Computed values

r²SCAN run on EuSb₂Zn₂ (P3̄m1), P = 6 GPa finished: magnetization M = 1.39 μB per atom [measured: EuSb2Zn2 (trigonal, P-3m1) at ambient pressure: saturation moment per atom = 1.318 μB (single crystal, in a saturating field, 1.72 K, SQUID magnetisation)]
MACE-MPA-0 (machine-learned potential) run on ordered Hf₀.₅Zr₀.₅N (P3̄m1) finished: c44 = 92.22 GPa, Poisson's ratio from the Hill-averaged bulk and shear moduli = 0.277, isotropic aggregate VP = 6.408 km/s, speed of sound (shear waves, polycrystal) = 3.557 km/s, Debye temperature from elastic constants = 511.0 K
LDA run on HfSi₄TaTi₂ (Pmmm), P = 16 GPa finished: N(E) within ~0.2 eV of EF = 0.481 states/eV per atom
GGA-PBEsol run on B₂InN₃ (P3m1), -3.6% strain applied along the [0001] axis finished: hole effective mass (harmonic mean over directions) = 1.081 m0
GGA-PBEsol run on AuCu3-type Bi₃La finished: enthalpy of formation = -0.61 eV atom⁻¹
PBEsol+D3(BJ) run on normal spinel magnesium orthostannate finished: static relative permittivity = 9.6 [measured: Mg2SnO4 (alloy, Fd-3m): static permittivity = 7.6 (microwave cavity)]
WC run on Co₂Fe₃Ni (P4/mmm) finished: N(E) within ~0.2 eV of EF = 1.045 states/eV per atom, spin polarization near EF = -73.38 %, largest local spin magnetic moment μ_spin = 2.706 μB
LDA run on SnMgS2 (P4mm) finished: calculated smallest valence-to-conduction band gap at the same k-point = 1.056 eV
GGA-PBE run on BrClCuLi (R3m) finished: enthalpy of formation = -1.08 eV atom⁻¹
MACE-MPA-0 (machine-learned potential) run on Sr2ZrTiO6 (Pmm2) finished: average volume per atom = 13.8 Å³/atom
GGA-PBEsol run on FLaTe (P4/nmm) finished: calculated VBM–CBM gap = 0.45 eV
PET-OMat-S (machine-learned potential) run on CuCo2CrO4 (C2/m) finished: Hill shear modulus = 47.03 GPa, isotropic Young's modulus in the Voigt–Reuss–Hill (VRH) scheme = 128.2 GPa, Poisson's ratio from the Hill-averaged bulk and shear moduli = 0.363, isotropic aggregate VP = 6.116 km/s, speed of sound (shear waves, polycrystal) = 2.834 km/s, Debye temperature from elastic constants = 433.4 K
GFN1-xTB (tight binding) run on C₆Si₅Ta (P3m1) finished: N(E) within ~0.4 eV of EF = 0.229 states/eV per atom, Hill shear modulus = 101.5 GPa, isotropic Young's modulus in the Voigt–Reuss–Hill (VRH) scheme = 258.0 GPa, c11 = 349.9 GPa, c12 = 122.6 GPa, c13 = 88.73 GPa
MACE-MPA-0 (machine-learned potential) run on GeSe₆SiSn (P2), biaxial ε∥ = -0.8%, (100) plane finished: average volume per atom = 37.9 Å³/atom
GGA-PBEsol run on MgLa2ZrO6 (P21/c), +1.5% uniaxial strain along [100] finished: calculated VBM–CBM gap = 4.19 eV
rSCAN run on IrNbS4, sheet, on the lattice of TaNbS4 finished: ionization potential (IP) = 5.20 eV
PET-OMat-S (machine-learned potential) run on rock-salt LaS (Fm-3m), at 4.5 GPa finished: average volume per atom = 24.1 Å³/atom [measured: LaS (Fm-3m) at ambient pressure: volume = 25.08 Å³/atom (diffraction)]
r²SCAN run on 4H-carborundum, biaxial ε∥ = +2%, (112̄0) plane finished: calculated smallest valence-to-conduction band gap at the same k-point = 3.573 eV [measured: unstrained SiC (3C, F-43m): smallest direct gap = 6.0 eV (298 K)]
HSE06+D3(BJ)-ATM run on gamma-indium(II) selenide (R3m), [112̄0] axis strained by +1.6%, remaining dimensions unchanged finished: calculated VBM–CBM gap = 0.88 eV [measured: unstrained InSe (γ, R3m): band gap = 1.29 eV]
GGA-PBE run on BrCu₃I₂ (Cm), Cm atomic arrangement finished: enthalpy of formation = -0.27 eV atom⁻¹
GGA-PBE run on HfZr3Si8 (C222), on the lattice of HfTi3Si8 finished: mean nearest-neighbour (NN) spacing = 2.563 angstrom, first-shell ⟨d⟩ at the Zr site = 2.834 angstrom
BLYP+D3(BJ) run on theta-aluminum(III) oxide finished: average electron effective mass = 0.41 m0
revTPSS run on NbO₆PbSnZr (P4mm), P = 5 GPa (remark: doubtful) finished: N(E) within ~0.2 eV of EF = 0.163 states/eV per atom
AM05 run on AlGa₄In₂ScSe₁₂ (P1) finished: hole effective mass (harmonic mean over directions) = 0.795 m0